## TiPt3SSe7 [#6], uniaxially strained by +2.4% along [010]
r2SCAN+D3(BJ) results
lattice constant a: 6.209 angstrom
b-axis lattice constant: 3.740 angstrom
unit-cell edge length c: 11.09 angstrom
density: 7.856 g/cm^3
avg. NN distance rNN: 2.469 angstrom
distance from titanium to the closest atom in its first coordination shell: 2.320 angstrom

## MnGa4O7 [Cmcm]
PBE+U results
lattice constant a: 13.27 angstrom
b-axis lattice constant: 7.716 angstrom
unit-cell edge length c: 6.225 angstrom

## Sc2GeSiO7 [#8], pressure: 8 GPa
DFT (PBE) results
lattice constant a: 6.436 angstrom
b-axis lattice constant: 8.506 angstrom
unit-cell edge length c: 4.786 angstrom
density: 3.917 g/cm^3
avg. NN distance rNN: 1.746 angstrom
distance from oxygen to the closest atom in its first coordination shell: 1.604 angstrom

## Ca2ZrSnO6 [P4/mmm], at 5 GPa
DFT (PBE) results
lattice constant a: 4.062 angstrom
unit-cell edge length c: 8.060 angstrom
density: 4.821 g/cm^3
avg. NN distance rNN: 2.180 angstrom
distance from tin to the closest atom in its first coordination shell: 1.992 angstrom
longest Sn–X distance (X = first-shell neighbor): 2.031 angstrom

## TlCu6VO8 [Imm2]
PBE+U results
lattice constant a: 6.624 angstrom
b-axis lattice constant: 9.359 angstrom
unit-cell edge length c: 6.614 angstrom

## SbVTe4 [#187]
PBE+D3(BJ) results
lattice constant a: 3.617 angstrom
unit-cell edge length c: 14.12 angstrom
density: 7.091 g/cm^3
avg. NN distance rNN: 2.870 angstrom

## In3Ge [#225]
DFT (PBEsol) results
lattice constant a: 7.233 angstrom
density: 7.322 g/cm^3
avg. NN distance rNN: 3.132 angstrom

## beta-BiI [#12], uniaxially strained by +2.25% along [100]
PBE+D3(BJ) results
lattice constant a: 14.89 angstrom
b-axis lattice constant: 4.345 angstrom
unit-cell edge length c: 10.47 angstrom
density: 7.019 g/cm^3
avg. NN distance rNN: 3.090 angstrom
distance from iodine to the closest atom in its first coordination shell: 3.115 angstrom
expt.: BiI (beta, monoclinic base-centred, C2/m): a = 14.353, b = 4.423, c = 10.476 Å (single crystal, 296 K, single-crystal X-ray diffraction, on the paper's own axes)

## Li2TaNbO6 [#148], biaxial ε∥ = -1%, (0001) plane
DFT (PBEsol) results
lattice constant a: 5.114 angstrom
unit-cell edge length c: 13.83 angstrom
density: 6.103 g/cm^3
avg. NN distance rNN: 1.969 angstrom
distance from lithium to the closest atom in its first coordination shell: 1.967 angstrom
longest Li–X distance (X = first-shell neighbor): 1.967 angstrom

## ordered Zr0.75Ti0.25O2 [#21], biaxial ε∥ = -2.25%, (100) plane
DFT (PBEsol) results
lattice constant a: 5.724 angstrom
b-axis lattice constant: 10.19 angstrom
unit-cell edge length c: 5.452 angstrom
density: 4.694 g/cm^3
avg. NN distance rNN: 2.002 angstrom
distance from titanium to the closest atom in its first coordination shell: 1.955 angstrom

## SbVAs2F2 [#187], biaxial ε∥ = -3%, (0001) plane
PBE+D3(BJ) results
lattice constant a: 2.909 angstrom
unit-cell edge length c: 12.90 angstrom
density: 6.330 g/cm^3
avg. NN distance rNN: 2.502 angstrom
distance from fluorine to the closest atom in its first coordination shell: 2.411 angstrom
longest F–X distance (X = first-shell neighbor): 2.411 angstrom

## simple cubic As
DFT (PBE) results
lattice constant a: 2.731 angstrom
density: 6.109 g/cm^3
avg. NN distance rNN: 2.731 angstrom
expt.: As (grey, R-3m): density = 5.727 g/cm³ (298 K)

## MnCr2As2O10 [#70]
PBE+U results
lattice constant a: 7.337 angstrom
b-axis lattice constant: 11.47 angstrom
unit-cell edge length c: 16.93 angstrom

## trigonal K2GeF6, uniaxially strained by +1% along [0001]
DFT (PBEsol) results
lattice constant a: 5.620 angstrom
unit-cell edge length c: 4.689 angstrom
density: 3.429 g/cm^3
avg. NN distance rNN: 2.046 angstrom
distance from fluorine to the closest atom in its first coordination shell: 1.820 angstrom
longest F–X distance (X = first-shell neighbor): 1.820 angstrom
expt.: unstrained K2GeF6 (P-3m1): a = 5.62, c = 4.65 Å (Debye-Scherrer X-ray powder diffraction), density = 3.32 g/cm³

## Mn2SbBi [#187]
DFT (PBE) results
lattice constant a: 4.200 angstrom
unit-cell edge length c: 5.716 angstrom
density: 8.378 g/cm^3
avg. NN distance rNN: 2.788 angstrom

## MgSb2 [#11]
DFT (PBEsol) results
lattice constant a: 4.579 angstrom
b-axis lattice constant: 4.033 angstrom
unit-cell edge length c: 8.442 angstrom
density: 5.713 g/cm^3
avg. NN distance rNN: 2.929 angstrom
∠(a, c) of the conventional cell: 93.06 deg

## Bi2S2ICl [#31]
r2SCAN+D3(BJ) results
lattice constant a: 4.089 angstrom
b-axis lattice constant: 8.469 angstrom
unit-cell edge length c: 9.819 angstrom
density: 6.294 g/cm^3
avg. NN distance rNN: 2.747 angstrom

## PtSSe, sheet
DFT-LDA results
lattice constant a: 3.585 angstrom
b-axis lattice constant: 6.216 angstrom
avg. NN distance rNN: 2.400 angstrom
distance between the outermost atomic planes: 2.605 angstrom

## rock-salt InSb [#225]
DFT (PBEsol) results
lattice constant a: 6.037 angstrom
density: 7.142 g/cm^3
avg. NN distance rNN: 3.018 angstrom
expt.: InSb (cubic, F-43m): density = 5.775 g/cm³ (300 K)

## SnGeSi12 [#160]
DFT (PBEsol) results
lattice constant a: 3.902 angstrom
unit-cell edge length c: 67.18 angstrom
density: 2.971 g/cm^3
avg. NN distance rNN: 2.368 angstrom

## Nb2CN [#59]
DFT (PBEsol) results
lattice constant a: 3.126 angstrom
b-axis lattice constant: 4.397 angstrom
unit-cell edge length c: 6.275 angstrom
density: 8.157 g/cm^3
avg. NN distance rNN: 2.182 angstrom
distance from niobium to the closest atom in its first coordination shell: 2.176 angstrom

## chlorargyrite (AgCl)
r2SCAN meta-GGA results
lattice constant a: 5.545 angstrom
density: 5.583 g/cm^3
avg. NN distance rNN: 2.773 angstrom
distance from chlorine to the closest atom in its first coordination shell: 2.773 angstrom
longest Cl–X distance (X = first-shell neighbor): 2.773 angstrom
expt.: a = 5.55 Å, density = 5.6 g/cm³ (cerargyrite)

## YbTe [Fm-3m]
DFT (PBE) results
remark: doubtful
lattice constant a: 6.349 angstrom
avg. NN distance rNN: 3.175 angstrom
expt.: a = 6.34 Å (NaCl type)

## GaAlNSb [#160], pressure: 4 GPa
DFT (PBEsol) results
lattice constant a: 3.093 angstrom
unit-cell edge length c: 24.49 angstrom
density: 5.707 g/cm^3
avg. NN distance rNN: 2.096 angstrom